{"compound": "PtAgBr6", "space_group": "C2/m, no. 12", "method": "rev-vdW-DF2", "volume per atom [Å^3/atom]": 28.7}
{"compound": "V3Rh3Co2", "space_group": "Immm, no. 71", "system": "under 12 GPa pressure", "method": "DFT (PBEsol)", "volume per atom [Å^3/atom]": 11.8}
{"compound": "SrCa3O4", "space_group": "Pm-3m, no. 221", "method": "SevenNet-l3i5 (machine-learned potential)", "volume per atom [Å^3/atom]": 15.1}
{"compound": "C4H12Si", "space_group": "Pnma", "system": "at 8 GPa", "method": "HSE06+D3", "volume per atom [Å^3/atom]": 6.5}
{"compound": "HfAl3C2N2", "space_group": "C2/m, no. 12", "method": "r2SCAN meta-GGA", "volume per atom [Å^3/atom]": 10.2}
{"compound": "Pt5PdCo6", "space_group": "Immm", "system": "+2.4% biaxial strain in the (001) plane", "method": "r2SCAN meta-GGA", "volume per atom [Å^3/atom]": 13.5}
{"compound": "PuGe3", "space_group": "Pm-3m, no. 221", "method": "r2SCAN meta-GGA", "remark": "not the ground state", "volume per atom [Å^3/atom]": 19.4}
{"compound": "AlInPSb", "space_group": "Pm, no. 6", "method": "DFT (PBEsol)", "volume per atom [Å^3/atom]": 26.9}
{"compound": "MnPt6In", "space_group": "P4/mmm, no. 123", "method": "DFT (PBEsol)", "volume per atom [Å^3/atom]": 15.2}
{"compound": "Pt5Cu", "space_group": "P4/mmm, no. 123", "method": "r2SCAN meta-GGA", "volume per atom [Å^3/atom]": 14.7}
{"compound": "Fe4Co4PtNi", "space_group": "Amm2, no. 38", "system": "under 15 GPa pressure", "method": "PET-OMat-S (machine-learned potential)", "volume per atom [Å^3/atom]": 10.3}
{"compound": "C14H14I6Sn", "space_group": "Cc", "measured": "volume 16.88 Å³/atom (300 K, diffraction)", "method": "PET-OMAD-S (machine-learned potential)", "volume per atom [Å^3/atom]": 16.5}